Computed values

According to DFT (PBE), the (100) surface of Co2GeSi (P21) (13.6 Å film) has a work function φ of 4.51 eV.
At the DFT (PBEsol) level, a FeB-type titanium monosilicide(100) slab (6.5 Å thick) shows a work function φ of 3.01 eV.
At the DFT (PBEsol) level, a L12 Ni3Mn(111) slab (Pm-3m) (8.1 Å thick) shows a work function φ of 4.95 eV.
According to DFT (PBEsol), the (10-10) surface of Zr2AlN (P63/mmc) (11.2 Å film) has a work function φ of 3.87 eV.
According to DFT (PBE), the (110) surface of K2TlIn (F-43m) (5.8 Å film) has a work function φ of 1.99 eV.
At the r2SCAN meta-GGA level, a full-Heusler MnNi2Sb(110) slab (6.3 Å thick) shows a work function φ of 4.53 eV.
At the DFT (PBEsol) level, the (111) surface of Rh (Fm-3m) (4.4 Å film) shows a work function φ of 5.30 eV. In the lab, it shows a work function of 5.46 eV (single crystal, (111) face, recommended value from a review of measurements).
According to r2SCAN+SOC, a slab cut parallel to the (101) plane of MoCo (t_film ≈ 8 Å, surface ∥ parent {111}_cubic, outermost Co → Rh) has a work function φ of 5.16 eV.
According to r2SCAN meta-GGA, a cobalt distannide(101) slab (I4/mcm) (8.2 Å thick) has a work function φ of 4.37 eV.
According to DFT (PBE), the (101) surface of RuNiSi4 (P4/mmm) (6.4 Å film) has a work function φ of 5.16 eV.
According to DFT (PBE), a CoCuAl(11-20) slab (P3m1) (5.3 Å thick) has a work function φ of 4.18 eV.
At the DFT (PBE) level, a Sc2S2Se(100) slab (I-4m2) (5.7 Å thick) shows a work function φ of 5.42 eV.
At the DFT (PBE) level, a Li2GaPTe(110) slab (P4/mmm) (7.7 Å thick) shows a work function φ of 4.52 eV.
According to DFT (PBEsol), a TaVN2(11-20) slab (P-6m2) (4.3 Å thick) has a work function φ of 3.70 eV.
According to MS2, a hcp silver(0001) slab (P6_3/mmc) (9.5 Å thick) (remark: doubtful: the k-mesh, or the interpolation on it, may be too coarse) has a work function φ of 4.51 eV. In experiments on Ag (fcc, Fm-3m), the work function is 4.31 eV (thermionic).
At the DFT (PBEsol) level, a Ta3CN2(010) slab (Amm2) (4.6 Å thick) shows a work function φ of 4.38 eV.
At the vdW-DF-cx level, a sheet of YTe3 (Cmcm) (2 layers) shows a work function φ of 4.96 eV.
According to DFT (PBEsol), a slab cut parallel to the (110) plane of TiNbRu2 (~9 Å thick, outermost Ru replaced by Pt) has a work function φ of 4.29 eV.
At the DFT (PBE) level, the (100) surface of LuNi2B2C (I4/mmm) (3.4 Å film) shows a work function φ of 4.42 eV.
According to RPBE, a PtNiGe2(010) slab (Pmn2_1) (5.6 Å thick) has a work function φ of 4.34 eV.
At the revPBE level, a (110) film of MnGa (about 9 Å thick ({100} on the underlying cubic axes)) shows a work function φ of 4.33 eV.
According to r2SCAN+D3(BJ), a sheet of 2H-LaBr2 (P63/mmc) (4 layers) has a work function φ of 4.11 eV.
At the r2SCAN meta-GGA level, a two-dimensional structure of TaSTe (R3m) (1L) (remark: doubtful) shows a work function φ of 4.15 eV.
According to DFT-LDA, the (0001) surface of hcp Ru (P63/mmc) (8.6 Å film) has a work function φ of 5.13 eV. When it is measured, the work function is 5.52 eV (single crystal, (0001) face, photoemission).